Compound	Symmetry	Case	Method	net magnetic moment μ [μB per atom]	experiment
L12 Ni3Fe	Pm-3m	-	DFT-r2SCAN	1.31	saturation moment per atom 1.183 μB (magnetic induction)
Co<sub>4</sub>B<sub>3</sub>	No. 15	ε<sub>biax</sub> = +3% in the (100) plane	DFT-PBE	0.19	-